Simulation summary

## Cl4 I4 Nb1 Sb1 (Pmmm, #47)
PBE+D3(BJ) results
volume: 30.8 Å³ per atom

## B2 Co1 W2 (Immm, #71), +1% uniaxial strain along [100]
PET-OMAD-S (machine-learned potential) results
volume: 10.1 Å³ per atom
experiment: unstrained B2 Co1 W2 (Immm): volume 10.26 Å³/atom (diffraction)

## PbZrO2Se (P4/mmm), at 10 GPa
DFT-PBEsol results
volume: 17.1 Å³ per atom

## WTiMo2Se8 (Pmm2)
optB88-vdW results
volume: 21.7 Å³ per atom

## Mg4 Se1 Te3 (P4̄m2, #115)
TPSS results
volume: 32.3 Å³ per atom

## Cd2CrGe2 (Imm2)
PET-OMat-S (machine-learned potential) results
volume: 22.3 Å³ per atom

## Cu2 I1 P1 (R3̄m, #166)
DFT-PBEsol results
volume: 17.4 Å³ per atom

## Co1 Cu1 Te3 (C2/m, #12), +2% biaxial strain in the (001) plane
rev-vdW-DF2 results
volume: 22.4 Å³ per atom

## B2 TiCu (Pm-3m), started as P4/mmm
DFT-PBE results
volume: 14.7 Å³ per atom
experiment: TiCu (P4/mmm): volume 14.08 Å³/atom (diffraction)

## Ga1 Hg1 S2 (P6̄m2, #187)
PET-OMAD-S+D3(BJ) (machine-learned potential) results
volume: 23.5 Å³ per atom

## GeSiO4 (C2), -1% uniaxial strain along [001]
DFT-PBEsol results
volume: 15.7 Å³ per atom

## Nb5 Si6 Ta5 (I4̄, #82), +0.8% biaxial strain in the (001) plane
DFT-PBE results
volume: 16.3 Å³ per atom

## α-Ta2C (P-3m1)
MS2 results
volume: 13.6 Å³ per atom
experiment: volume 13.77 Å³/atom (293 K, diffraction)

## rutile MoO2 (P42/mnm)
DFT (r2SCAN) results
volume: 11.5 Å³ per atom
experiment: volume 11.02 Å³/atom (diffraction)

## O6 Sn1 Sr2 Zr1 (Fm3̄m, #225)
DFT-PBE results
volume: 14.2 Å³ per atom

## Al1 Ga2 O6 Sc1 (R3, #146)
DFT-PBEsol results
volume: 9.9 Å³ per atom

## MgHg3S2Se2 (Amm2)
DFT (LDA) results
volume: 24.8 Å³ per atom

## tin dioxide (SnO₂) (C2/c, #15)
rev-vdW-DF2 results
volume: 15.8 Å³ per atom
experiment: SnO2 (P42/mnm): volume 11.91 Å³/atom (diffraction)

## KMgH3 (Pm-3m), -0.75% biaxial strain in the (001) plane
DFT-PBE results
volume: 12.9 Å³ per atom
experiment: unstrained KMgH3 (Pm-3m): volume 13.04 Å³/atom (diffraction)

## Co1 Mn1 Ni6 (P4/mmm, #123), +1.5% biaxial strain in the (001) plane
DFT-PBE results
volume: 11.3 Å³ per atom

## As1 B2 In2 P3 (Pm, #6)
PET-OMat-S (machine-learned potential) results
volume: 18.6 Å³ per atom

## B20 ruthenium monosilicide, at 4.5 GPa
DFT-PBEsol results
volume: 12.7 Å³ per atom

## As2 In6 P1 Sb3 (Cm, #8), +0.5% biaxial strain in the (100) plane
DFT-PBE results
volume: 26.9 Å³ per atom

## Ga1 N3 Sc1 Y1 (I4mm, #107)
MACE-MPA-0 (machine-learned potential) results
volume: 12.8 Å³ per atom

## Cd3 Se4 Zn1 (Cm, #8), +2% biaxial strain in the (010) plane
Stillinger-Weber (force field) results
volume: 27.1 Å³ per atom

## lead telluride (PbTe) (P6₃/mmc, #194), -4.5% biaxial strain in the (0001) plane
CHGNet 0.3.0 (machine-learned potential) results
volume: 34.2 Å³ per atom
experiment: unstrained PbTe (Fm-3m): volume 33.90 Å³/atom (diffraction)

## MgZnF4 (I41/amd)
DFT (LDA) results
volume: 9.8 Å³ per atom

## Hf1 O6 Zr2 (I4/mmm, #139), at 6 GPa
DFT-PBEsol results
volume: 10.5 Å³ per atom

## NiSe (P42/mmc), +3% uniaxial strain along [001]
DFT (r2SCAN) results
volume: 18.6 Å³ per atom
experiment: unstrained NiSe (P63/mmc): volume 15.51 Å³/atom (diffraction)

## Ca1 Mg1 Se8 Te2 (I4̄, #82)
PET-MAD-S 1.6 (machine-learned potential) results
volume: 26.5 Å³ per atom

## B2 Mg1 Mn2 (Cmmm, #65)
SevenNet-l3i5 (machine-learned potential) results
volume: 10.0 Å³ per atom

## As1 Gd1 P2 (C2/m, #12)
PBE+U results
volume: 20.3 Å³ per atom